r²SCAN run on cubic NbC finished: cell volume per atom = 11.3 Å³ per atom [expt.: volume = 11.16 Å³/atom (diffraction)]
r²SCAN run on Cd₂AsI in #122 finished: cell volume per atom = 34.0 Å³ per atom
r2SCANh run on Cs₄TlZr₇Ti₄Nb₇O₄₂ in #1 finished: cell volume per atom = 17.1 Å³ per atom
r²SCAN run on Al₅BO₅ in #146 finished: cell volume per atom = 12.6 Å³ per atom